Computed values

MnFeSe2 (No. 115) was studied in rev-vdW-DF2, where its density equals 6.163 g/cm³, its mean distance to the nearest neighbour equals 2.373 Å, its lattice constant a equals 3.543 Å, its lattice constant c equals 5.767 Å and its mean distance from the Fe site to its 8 nearest neighbours equals 2.439 Å.

Within r2SCAN+D3(BJ), monoclinic PdSe2 is found to have a density of 7.193 g/cm³, a mean distance to the nearest neighbour of 2.469 Å, a lattice constant a of 10.93 Å, a lattice constant b of 4.082 Å, a lattice constant c of 6.665 Å and a β of the conventional cell of 124.8 °. When it is measured, a = 10.928, b = 4.154, c = 6.71 Å (single crystal, single-crystal X-ray diffraction, on the paper's own axes). When PdSe2 (distorted pyrite-type orthorhombic, Pbca) is measured, the density is 6.77 g/cm³.